Computed values

Task: estimate the r2SCAN result for monoclinic TmY15O24 [C2].
Answer: minimum Grüneisen parameter of zone-center modes above 50 cm⁻¹ -0.74, Gruneisen parameter of the highest-frequency Gamma-point phonon 1.33, dω/dP of the highest-frequency Γ-point mode 5.26 cm⁻¹ per GPa, maximum zone-center phonon frequency without the nonanalytic correction 594 cm^-1, dω/dP of the highest-frequency Raman mode 5.26 cm⁻¹ per GPa and bulk modulus B under hydrostatic conditions 150 GPa

Q: What does r2SCAN+rVV10 give for zincblende InSb [F-43m]?
A: The minimum Grüneisen parameter of zone-center modes above 50 cm⁻¹ is 1.37, the Gruneisen parameter of the highest-frequency Gamma-point phonon is 1.37, the pressure-induced shift rate of the highest-frequency Raman peak is 5.39 cm⁻¹ per GPa, the dω/dP of the highest-frequency Γ-point mode is 5.39 cm⁻¹ per GPa, the maximum zone-center phonon frequency without the nonanalytic correction is 178 cm^-1 and the bulk modulus B under hydrostatic conditions is 45 GPa.
In the lab, it shows a highest zone-centre phonon of 180 cm⁻¹ (zinc blende, Raman spectroscopy).

Q: What does r2SCAN give for orthorhombic ZrPdGe [Pnma]?
A: The minimum Grüneisen parameter of zone-center modes above 50 cm⁻¹ is 1.61, the Gruneisen parameter of the highest-frequency Gamma-point phonon is 2.00, the dω/dP of the highest-frequency Γ-point mode is 3.15 cm⁻¹ per GPa, the maximum zone-center phonon frequency without the nonanalytic correction is 252 cm^-1, the pressure-induced shift rate of the highest-frequency Raman peak is 3.15 cm⁻¹ per GPa and the bulk modulus B under hydrostatic conditions is 160 GPa.

Task: estimate the r2SCAN result for orthorhombic Tb3Co2Ge7 [Cmmm].
Answer: minimum Grüneisen parameter of zone-center modes above 50 cm⁻¹ 1.44, Gruneisen parameter of the highest-frequency Gamma-point phonon 1.52, dω/dP of the highest-frequency Γ-point mode 4.46 cm⁻¹ per GPa, maximum zone-center phonon frequency without the nonanalytic correction 307 cm^-1, pressure-induced shift rate of the highest-frequency Raman peak 4.46 cm⁻¹ per GPa and bulk modulus B under hydrostatic conditions 105 GPa